DFT results

With optPBE-vdW, we obtain for ordered Sn0.5Ge0.5 [P-6m2] (-2% uniaxial strain parallel to [0001]) an atomic volume of 29.9 Å³/atom.
With BEEF-vdW, we obtain for 1T-silicon ditelluride [P-3m1] (remark: without LO-TO splitting) a highest optical phonon frequency at Γ of 298 cm^-1.
Calculations on Cd4Pb2SSe5 [P3m1] with PBEsol+D3(BJ) (remark: doubtful: it includes the strain energy of another functional's geometry) yield a formation enthalpy of -0.39 eV atom⁻¹.
With MACE-MPA-0+D3(BJ) (machine-learned potential), we obtain for Sr3Bi2Se6 [R-3m] a stiffness matrix element C44 of 27.98 GPa and a Hill-averaged Poisson ratio of 0.268.
With MACE-MPA-0 (machine-learned potential), we obtain for Ti2NiAu [P4mm] (+1.2% biaxial strain in the (100) plane) a strain-induced change in total energy of 2.199 meV/atom and an average of the two in-plane principal stresses (tension taken as positive) of 1.908 GPa.
Calculations on barium disulfide [I4/mcm] with TPSS yield a calculated lowest direct bandgap of 1.910 eV.
Calculations on BeZn2CdS4 [P-42m] with PBEsol (remark: without LO-TO splitting) yield a highest optical phonon frequency at Γ of 491 cm^-1.
Calculations on Sn2CdPb2S5 [R-3m] with optB86b-vdW (remark: doubtful: it includes the strain energy of another functional's geometry) yield a formation enthalpy of -0.63 eV atom⁻¹.
With r2SCAN+rVV10, we obtain for VNbTa2S8 [Pmm2] (remark: doubtful) a net magnetization of 0.29 Bohr magnetons per atom.
Calculations on calcium gallate [Cmcm] with MACE-MPA-0 (machine-learned potential) yield a formation enthalpy of -2.31 eV atom⁻¹.
Calculations on dititanium oxide [P4_2/mnm] with PBEsol yield a formation enthalpy of -1.91 eV atom⁻¹.
With r2SCAN, we obtain for ZnBaLiF6 [P312] (remark: without LO-TO splitting) a highest optical phonon frequency at Γ of 457 cm^-1.
With r2SCAN, we obtain for LuCsO2 [P6_3/mmc] (lattice parameters set to RbLuO2 values) a lowest optical phonon frequency at Γ (imaginary shown as negative) of 54.12 cm^-1.
Calculations on CdAl [P-3m1] (4/4 superlattice) with MS0 yield a N(E) within ~0.4 eV of EF of 0.362 states/eV per atom.
Calculations on RuPd2Al3 [P4/mmm] with LDA+SOC yield a N(E) within ~0.4 eV of EF of 0.312 states/eV per atom.
Calculations on r-boron nitride [R3m] (at a pressure of 1.5 GPa) with r2SCAN+rVV10 (remark: doubtful: two programs disagree under rev-vdW-DF2) yield a c-axis phonon thermal conductivity κph at T = 300 K of 14.73 W/m·K. When BN (P63/mmc) at ambient pressure is measured, the thermal conductivity is 3.3 W/(m K) (along c, 295 K, thermoreflectance).
Calculations on AlPtTa [I4mm] with HSE06 (remark: without LO-TO splitting) yield a highest optical phonon frequency at Γ of 360 cm^-1.
With r2SCAN, we obtain for Cu2ZrSc [P4mm] a calculated density of 6.349 g/cm^3, a mean nearest-neighbor separation of 2.677 angstrom, a lattice parameter a of 3.272 angstrom, a c lattice constant of 6.431 angstrom and an average nearest-neighbor distance at the 5-coordinate Sc site of 2.776 angstrom.
With PET-OMat-S (machine-learned potential), we obtain for RbYS2 [R3m] an atomic volume of 27.8 Å³/atom. Experiment gives RbYS2 (R-3m) a volume of 26.95 Å³/atom (302 K, diffraction).
Calculations on WTiSSe3 [P3m1] with HSE06+D3(BJ) yield a bulk modulus B0 of 62 GPa.
Calculations on PdBaAs [P-6m2] with r2SCAN-L yield an atomic volume of 26.4 Å³/atom.
Calculations on Rh2CoSb [I4/mmm] with r2SCAN yield a calculated VBM–CBM gap of 0.00 eV.
Calculations on HfPdAgAl [F-43m] with PET-OMAD-S (machine-learned potential) yield a lowest optical phonon frequency at Γ (imaginary shown as negative) of 96.35 cm^-1.
With LDA, we obtain for 2H-copper(I) aluminate (biaxially strained by -2% in the (11-20) plane) a calculated VBM–CBM gap of 2.20 eV.
Calculations on WZrS4 [Cm] with rVV10 yield an atomic volume of 20.4 Å³/atom.
With LDA, we obtain for CdBa2B2O6 [C2/m] a formation enthalpy of -2.81 eV atom⁻¹.
With PBEsol, we obtain for Cd2CuTi2Zr [I4/mmm] a bulk modulus B0 of 110 GPa.
Calculations on ordered Rb0.5K0.5BrF [Cmcm] with r2SCAN+D3(BJ)-ATM yield a formation enthalpy of -2.07 eV atom⁻¹.
Calculations on cubic barium disilicide (+1% uniaxial strain parallel to [001]) with SevenNet-l3i5 (machine-learned potential) yield a strain-induced change in total energy of 0.168 meV/atom and a stress along the uniaxial loading direction (positive for tension) of 0.212 GPa.
Calculations on Ga2Ir3Sr [P6/mmm] with optB86b-vdW yield a formation enthalpy of -0.49 eV atom⁻¹.
Calculations on chromium(II) selenide [P6_3/mmc] with PBEsol+SOC yield a net magnetization of 1.65 Bohr magnetons per atom.
With PBEsol, we obtain for Mo3V2Nb4 [P-3m1] a lowest optical phonon frequency at Γ (imaginary shown as negative) of 118.2 cm^-1, a basal-plane ρe-ph at 300 K of 13.33 uOhm cm, a phonon-induced electrical resistivity in the c direction at 300 K of 14.95 uOhm cm, a λ of 0.541 and an electron MFP at 300 K of 5.319 nm.